DFT results

When NbTa2C3 in Fmmm is calculated with PET-OMat-S (machine-learned potential), the cell volume per atom is 11.3 Å³/atom.
We ran DFT-PBEsol on Sc2AsP in P4/mmm and found that its cell volume per atom is 19.0 Å³/atom.
We ran PBE+D3(BJ) on Ca4PSbI2 in C2/m and found that its cell volume per atom is 31.1 Å³/atom.
When B33 NiZr is calculated with PW91, the cell volume per atom is 16.7 Å³/atom. In experiments on NiZr (Cmcm), the volume is 16.65 Å³/atom (diffraction).
We ran DFT-PBE on beta-AlPt and found that its cell volume per atom is 14.7 Å³/atom.
When GaCaSi3 in Fmm2 is calculated with DFT-PBE, the cell volume per atom is 19.3 Å³/atom.
We ran rev-vdW-DF2 on Ga2Se2Te in R-3m and found that its cell volume per atom is 23.8 Å³/atom. Experimentally, Ga2Se2Te (I41md) has a volume of 28.26 Å³/atom (diffraction).
When ZrHfSi2O8 in I-4m2 is calculated with DFT-PBE, the cell volume per atom is 11.2 Å³/atom.
When PdPtSi2 in P2_1/m is calculated with MACE-MPA-0 (machine-learned potential), the cell volume per atom is 15.0 Å³/atom.
We ran DFT-PBE on CuScTe2 in P3m1 and found that its cell volume per atom is 26.4 Å³/atom.
When rammelsbergite (nickel diarsenide) is calculated with DFT-PBE, the cell volume per atom is 16.9 Å³/atom. In experiments on it, the volume is 16.29 Å³/atom (diffraction).
We ran PBE+D3(BJ) on PbCsI2Cl in P4/mmm and found that its cell volume per atom is 45.1 Å³/atom.
We ran DFT-PBEsol on GaScAl2Mg6O12 in Pm and found that its cell volume per atom is 11.2 Å³/atom.
When Al3Ga3As2PSb3 in P31m is calculated with PET-OMat-S (machine-learned potential), the cell volume per atom is 26.2 Å³/atom.
We ran MACE-MPA-0 (machine-learned potential) on AlGaIn2As3N in Pm and found that its cell volume per atom is 22.5 Å³/atom.
When ZrSeTe in P3m1 is calculated with PBE+D3(BJ), the cell volume per atom is 26.5 Å³/atom.
When corundum-type titanium(III) oxide is calculated with SevenNet-0 (machine-learned potential), the cell volume per atom is 10.6 Å³/atom. Experiment gives it a volume of 10.44 Å³/atom (diffraction).
We ran DFT-PBE on rock-salt ZnO in Fm-3m and found that its cell volume per atom is 10.2 Å³/atom. In experiments on ZnO (P63mc), the volume is 11.80 Å³/atom (diffraction).
When Li4SeS3 in P3m1 is calculated with DFT (LDA), the cell volume per atom is 16.0 Å³/atom.
We ran SevenNet-0+D3(BJ) (machine-learned potential) on SnPbBa6O2 in P4/mmm and found that its cell volume per atom is 33.0 Å³/atom.
We ran PET-OMAD-S (machine-learned potential) on CdAg2Li in Fm-3m and found that its cell volume per atom is 16.9 Å³/atom.
We ran DFT (r2SCAN) on AlBNP in P3m1 and found that its cell volume per atom is 11.5 Å³/atom.
We ran PET-MAD-S 1.6 (machine-learned potential) on alpha-GeTe in R3m and found that its cell volume per atom is 27.8 Å³/atom. As measured, GeTe (Fm-3m) has a volume of 26.81 Å³/atom (diffraction).
When anosovite-type tantalum(V) nitride is calculated with PET-OMAD-S+D3(BJ) (machine-learned potential), the cell volume per atom is 12.5 Å³/atom. As measured, Ta3N5 (Cmcm) has a volume of 12.73 Å³/atom (diffraction).
We ran DFT-PBE on NbVC2 in P4/mmm and found that its cell volume per atom is 10.3 Å³/atom.
We ran PET-MAD-S 1.6 (machine-learned potential) on thorium oxysulfide (ThOS) in P4/nmm and found that its cell volume per atom is 17.7 Å³/atom. Experimentally, ThOS (P4/nmm) has a volume of 17.62 Å³/atom (100 K, diffraction).
We ran DFT-PBE on Sn2GeC in P-4m2 and found that its cell volume per atom is 23.2 Å³/atom.
We ran PET-OMat-S (machine-learned potential) on Zn3Hg2S3Se2 in Cm and found that its cell volume per atom is 24.1 Å³/atom.
When Ti2ZrHf2N5 in Imm2 is calculated with DFT-PBEsol, the cell volume per atom is 10.7 Å³/atom.
When CdMgF4 in Cmmm is calculated with DFT-PBEsol, the cell volume per atom is 13.1 Å³/atom.
When Zn3CdS3Te in Cm is calculated with BLYP+D3, the cell volume per atom is 23.8 Å³/atom.
When NiRuGeSi in P2_1 is calculated with PET-OMat-S (machine-learned potential), the cell volume per atom is 13.0 Å³/atom.